Computed values

Calculations on InNb2AsS4 (P-3m1) with PBE yield a formation energy from the elements of -0.8 eV atom⁻¹.
With LDA, we obtain for CoCu$_2$Al intermetallic (P4/mmm) a DOS near E$_F$ (about ±0.2 eV) of 0.901 states/eV per atom, an average v$_F$ of 2.549 10⁵ m/s, a spin polarization near the Fermi level of -52.73 % and a maximum spin magnetic moment on a single atom of 1.164 μ_B.
With PBE0@PBE, we obtain for defect chalcopyrite cadmium gallium telluride a calculated E$_g$ of 2.4 eV.
Calculations on Ca$_6$CAs$_2$Te (P4/mmm) with MACE-MPA-0 (machine-learned potential) yield a volume of 32 Å³ per atom.
Calculations on a sheet of GaTe with LDA yield a lowest ω$_{opt}$(Γ) (< 0 if imaginary) of 46.83 1/cm.
Calculations on ordered Cd$_{0.75}$Hg$_{0.25}$S (Cm) with PBEsol yield a volume of 25 Å³ per atom.
Calculations on ordered Cd$_{0.75}$Zn$_{0.25}$S (Pm) (+1% biaxial strain parallel to (001)) with PBE yield a calculated minimum direct band gap of 1.239 eV.
With PET-OMat-S (machine-learned potential), we obtain for tin carbide (SnC$_7$) (Cm) a volume of 11 Å³ per atom.
With PW91, we obtain for Ag$_3$Cd intermetallic (Pnnm) (-0.5% biaxial strain parallel to (100)) a DOS near E$_F$ (about ±0.2 eV) of 0.269 states/eV per atom.
With MACE-MPA-0 (machine-learned potential), we obtain for ScBa2BiO6 (Fm-3m) (P4/mmm order with 100% unlike pairs) a G$_H$ of 73.87 GPa, an aggregate Young's modulus Y (VRH) of 182.9 GPa, an ω$_{max}$(Γ) of the simulation cell of 688.3 1/cm, an E − E(P4/mmm order, 33% unlike pairs) of -50.31 meV per atom, a Poisson's ratio (Voigt–Reuss–Hill average) of 0.238 and an aggregate compressional wave velocity V$_P$ of 5.628 km s⁻¹.
With HSE06@PBE, we obtain for Y3Si6N11 (P4bm) (+3% biaxial strain in the (001) plane) a calculated E$_g$ of 4.2 eV.
Calculations on trigonal magnesium arsenide with r²SCAN yield a volume of 21 Å³ per atom. As measured, Mg3As2 (Pn-3m) has a volume of 22.70 Å³/atom (diffraction).
With rev-vdW-DF2, we obtain for ZrO2 (I4/m) a volume of 14 Å³ per atom. Experiment gives ZrO2 (P21/c) a volume of 11.88 Å³/atom (diffraction).
Calculations on ordered Ta$_{0.5}$Nb$_{0.5}$C (R$\bar{3}$m) ([0001] axis strained uniaxially by +1.5%) with MACE-MPA-0 (machine-learned potential) yield a strain energy per atom of 3.265 meV per atom and a uniaxial stress (tension positive) of 6.167 GPa.
Calculations on B2 AlIr (Pm-3m) with r²SCAN yield a volume of 13 Å³ per atom.
Calculations on TaNbCSi (R3m) with PBE yield a DOS near E$_F$ (about ±0.2 eV) of 0.672 states/eV per atom and an average v$_F$ of 4.988 10⁵ m/s.
With LDA, we obtain for copper gallium diselenide (I4$_1$/amd) a DOS near E$_F$ (about ±0.2 eV) of 0.404 states/eV per atom and a total energy with respect to the I$\bar{4}$2d structure of 191.1 meV per atom.
Calculations on a sheet of BiSbTe$_3$ (biaxially strained in plane by +1%) with PBEsol yield an EA of 4.6 eV.
Calculations on Al$_2$B$_4$N$_5$As (P$\bar{3}$m1) with PBE+D3(BJ) yield a volume of 12 Å³ per atom.
Calculations on Fe2Ni3Ag3 (P4mm) with LAK (remark: doubtful) yield a spin polarization near the Fermi level of -72.26 %.
With HSE06@PBE, we obtain for alpha-Bi$_2$SeO$_5$ ([001] axis strained uniaxially by +1.5%) a calculated E$_g$ of 3.9 eV.
Calculations on magnesium zirconium tantalum oxide (MgZrTa$_2$O$_8$) (Cm) with PBE yield an average Mg-site bond length (7 nearest neighbors) of 2.301 Å.
Calculations on lithium manganese vanadium oxide (Li$_4$MnVO$_6$) (C2/c) with r²SCAN yield a magnetic moment of 0.3 μB per atom.
With MACE-MPA-0 (machine-learned potential), we obtain for PtCoOSe (R3m) (+2.25% uniaxial strain along [1-100]) (remark: doubtful: it relaxed to a cell whose proportions differ from the given one's by over 8%) a strain energy per atom of -0.300 meV per atom and a uniaxial stress (tension positive) of -0.214 GPa.